Task: estimate the r²SCAN result for Mn2FeNi (space group #25) (at 6 GPa) (remark: without LO-TO splitting).
Answer: ω_max(Γ) 347 cm⁻¹

Q: What does HSE give for NaBrF2 (space group #194)?
A: The electron effective mass m* is 0.77 m_e.

Task: estimate the PET-MAD-S 1.6 (machine-learned potential) result for Pt6CdAg3 (space group #6).
Answer: Hill shear modulus 50.92 GPa, aggregate Young's modulus Y (VRH) 138.7 GPa, highest zone-center phonon frequency of the computed cell 205.9 cm⁻¹, mixing energy relative to Pt3Ag2 and Pt3Cd2 in the R-3m structure -8.953 meV atom⁻¹, ν_H 0.361 and polycrystalline longitudinal sound velocity 3.765 km s⁻¹

Q: What does GGA-PBEsol give for Y3PS2 (space group #71)?
A: The bulk modulus is 99 GPa.

Q: What does PET-OMAD-S (machine-learned potential) give for RuRhPtAl3 (space group #38) (+1.5% biaxial strain in the (001) plane) (remark: without LO-TO splitting)?
A: The ω_max(Γ) is 348 cm⁻¹.

Q: What does PET-OMat-S (machine-learned potential) give for V6AlGe (space group #38)?
A: The Hill shear modulus is 60.43 GPa, the aggregate Young's modulus Y (VRH) is 161.4 GPa, the ν_H is 0.335, the polycrystalline longitudinal sound velocity is 6.311 km s⁻¹, the polycrystalline transverse sound velocity is 3.143 km s⁻¹ and the elastic-constant Debye temperature T_D is 438.2 K.

Task: estimate the HSE result for Hf2InN (space group #166).
Answer: V/N 16.8 Å³ per atom

Q: What does HSE give for SnSi4 (space group I-4m2) (on the lattice of GeSi4)?
A: The frequency of the lowest Γ-point optical mode (negative values denote imaginary frequencies) is 56.95 cm⁻¹.

As measured, CuAlO2 (rhombohedral delafossite, R-3m) has a highest zone-centre phonon of 767.2 cm⁻¹ (Raman spectroscopy).
Task: estimate the r²SCAN result for CuAlO2 (space group #33) (remark: without LO-TO splitting).
Answer: ω_max(Γ) 830 cm⁻¹

Task: estimate the HSE result for Na4AuIBrCl (space group #10) (-1.6% uniaxial strain along [001]).
Answer: calculated E_gap 2.90 eV

Task: estimate the PBEsol+D3(BJ) result for CaMgAsCl (space group R-3m) (at 6 GPa).
Answer: V/N 20.5 Å³ per atom

Q: What does r²SCAN give for ZrGeO4 (space group I41md)?
A: The frequency of the lowest Γ-point optical mode (negative values denote imaginary frequencies) is 36.68 cm⁻¹.

Experimentally, CaCuO2 (infinite-layer, P4/mmm) has a highest zone-centre phonon of 573 cm⁻¹ (film, 300 K, infrared reflectivity).
Q: What does rev-vdW-DF2 give for CaCuO2 (space group P4/mmm) (-2% uniaxial strain along [100]) (remark: without LO-TO splitting)?
A: The ω_max(Γ) is 649 cm⁻¹.

Q: What does PET-OMat-S (machine-learned potential) give for MgHg2Se2Te (space group #36)?
A: The bulk modulus is 39 GPa.

Q: What does GGA-PBEsol give for YZnBC (space group #129)?
A: The formation energy per atom is -0.33 eV atom⁻¹.

As measured, unstrained InSe (R3m) has a thermal conductivity of 8.5 W/(m K) (in the basal plane, 295 K, beam-offset time-domain thermoreflectance) and a thermal conductivity of 0.76 W/(m K) (along c, 295 K, time-domain thermoreflectance). As measured, unstrained InSe (γ, R3m) has a thermal conductivity of 1.74 W/(m K) (along c).
Q: What does rev-vdW-DF2 give for gamma-InSe (space group R3m) (-2% biaxial strain in the (0001) plane)?
A: The frequency of the lowest Γ-point optical mode (negative values denote imaginary frequencies) is 38.45 cm⁻¹, the isotropic average of the lattice thermal conductivity tensor at 300 K is 6.706 W/(m·K), the lattice thermal conductivity perpendicular to the c axis at 300 K is 9.345 W/(m·K), the κ_L,c(300 K) is 1.429 W/(m·K) and the orientation-averaged phonon thermal conductivity at 300 K for isotopically pure material is 6.832 W/(m·K).

Task: estimate the GGA-PBEsol result for AgBaAs (space group P-6m2).
Answer: formation energy per atom -0.79 eV atom⁻¹

Q: What does HSE give for ZnInAsSe (space group R3m) (-1% biaxial strain in the (0001) plane)?
A: The calculated E_gap is 0.97 eV.

Q: What does SevenNet-l3i5 (machine-learned potential) give for LiLuNiSn (space group #216) (+2% biaxial strain in the (001) plane)?
A: The energy relative to the unstrained structure is 4.884 meV atom⁻¹ and the average in-plane stress (tensile positive) is 2.327 GPa.

Task: estimate the r²SCAN result for Sr3BrCl5 (space group #38) (remark: doubtful).
Answer: direction-averaged hole mass m_h (harmonic mean) 2.232 m_e

Q: What does GGA-PBEsol give for KAg3HfSe4 (space group #215)?
A: The V/N is 28.9 Å³ per atom.

Q: What does LDA give for HfSiC2 (space group Pmc21)?
A: The calculated lowest direct band-gap energy E_dir is 0.330 eV.

Task: estimate the PET-OMat-S (machine-learned potential) result for SnGe3S4 (space group P3m1) (remark: doubtful: it includes the strain energy of another functional's geometry).
Answer: formation energy per atom -0.25 eV atom⁻¹

Q: What does SCAN give for VNi2Zn (space group P4/mmm)?
A: The D(E) averaged from about 0.2 eV below to about 0.2 eV above E_F is 0.602 states/eV per atom and the average electron speed at the Fermi level is 3.926 10⁵ m/s.

Task: estimate the PET-OMAD-S (machine-learned potential) result for CdZr2Al (space group #123).
Answer: bulk modulus 96 GPa

Task: estimate the GGA-PBEsol result for Au2CuVTe4 (space group P-42m).
Answer: elastic constant C44 16.63 GPa, highest zone-center phonon frequency of the computed cell 261.3 cm⁻¹, ν_H 0.278, polycrystalline longitudinal sound velocity 2.619 km s⁻¹, polycrystalline transverse sound velocity 1.453 km s⁻¹ and elastic-constant Debye temperature T_D 159.7 K

Task: estimate the vdW-DF2 result for BeCdZn2S4 (space group #38).
Answer: frequency of the lowest Γ-point optical mode (negative values denote imaginary frequencies) 42.23 cm⁻¹

Q: What does GGA-PBEsol give for BeO2 (space group #205) (+2% biaxial strain in the (001) plane, other dimensions held)?
A: The frequency of the lowest Γ-point optical mode (negative values denote imaginary frequencies) is 281.8 cm⁻¹, the orientationally averaged electronic relative permittivity ε_r,∞ is 3.800 and the n_avg (long-wavelength limit, mean over directions) is 1.949.

Task: estimate the SG4 result for FrScSe2 (space group #194).
Answer: Hill shear modulus 25.09 GPa, aggregate Young's modulus Y (VRH) 62.76 GPa, elastic constant C11 69.76 GPa, elastic constant C12 25.23 GPa and elastic constant C13 24.50 GPa

Q: What does LDA give for GaCl (space group #63) (remark: doubtful: it relaxed to a cell whose proportions differ from the given one's by over 8%)?
A: The calculated lowest direct band-gap energy E_dir is 0.685 eV.

Task: estimate the r²SCAN result for BiSbF6 (space group Amm2).
Answer: mass density 6.636 g/cm^3, average distance from each atom to its closest neighbor 2.197 angstrom, length of lattice vector a 7.326 angstrom, unit-cell parameter b 3.757 angstrom, average distance from Bi to its 9 nearest neighbors 2.436 angstrom and average distance from Sb to its 9 nearest neighbors 2.423 angstrom

Task: estimate the GGA-PBEsol result for half-Heusler NaCdAs.
Answer: Hill shear modulus 25.59 GPa, aggregate Young's modulus Y (VRH) 64.39 GPa, elastic constant C11 80.52 GPa, elastic constant C12 26.24 GPa, elastic constant C44 24.61 GPa and ν_H 0.258